DFT results

Formula, Symmetry, Functional, Remark, Computed band gap [eV], lab value
ZrNi2Zn3, "Imm2, #44", DFT (r2SCAN), -, 0.00, -
PdGeF6, "R-3, #148", hybrid DFT (HSE06), -, 4.33, -
MgTiFeRu2Rh3B2, "P2/m, #10", DFT (r2SCAN), -, 0.00, -
Tl2O3, R-3c, hybrid DFT (HSE06), -, 0.00, "Tl2O3 (avicennite, Ia-3): band gap = 1.6 eV"
chalcopyrite BeSnAs2, -, DFT (r2SCAN), -, 0.99, -
Cu2ZnMnTe4, "I-42m, #121", DFT (r2SCAN), -, 0.00, -
ZrTi3Sn4O12, I4mm, hybrid DFT (HSE06), -, 2.50, -
SrHF3, "Pnma, #62", hybrid DFT (HSE06), -, 9.75, -
NaAlTe2, I4/mcm, hybrid DFT (HSE06), -, 2.07, -
InSe3, P1, hybrid DFT (HSE06), -, 1.45, -
TiV2O4, Fd-3m, hybrid DFT (HSE06), -, 1.95, -
Al2Si2O7, "C2/c, #15", hybrid DFT (HSE06), -, 7.17, -
Rb3TeSe2, "P-62m, #189", hybrid DFT (HSE06), -, 1.29, -
Sr2Ti3O8, "C2/m, #12", hybrid DFT (HSE06), -, 4.49, -
BaIn2, "Imma, #74", DFT (r2SCAN), -, 0.00, -
CaCuCd2, "Cmcm, #63", DFT (r2SCAN), -, 0.00, -
Nb2NiSi2, "Immm, #71", DFT (r2SCAN), -, 0.00, -
Suzuki-type Li6MgBr8, "Fm-3m, #225", DFT (r2SCAN), -, 5.57, -
Na3Tl4, R-3m, DFT (r2SCAN), -, 0.00, -
ordered Mg0.25Hg0.5Cd0.25Te, "I-42m, #121", hybrid DFT (HSE06), -, 1.05, -
Sm2AlS, "Cmcm, #63", hybrid DFT (HSE06), 4f levels left out, 0.00, -
ZrSnO4, "P2/c, #13", HSE06+D3, -, 5.43, -
AuPb3, "I-42m, #121", DFT (PBEsol), -, 0.00, "band gap = 0 eV (a metal, no gap)"
ordered CuAlTe0.5Se1.5, "C2, #5", DFT (r2SCAN), -, 1.37, -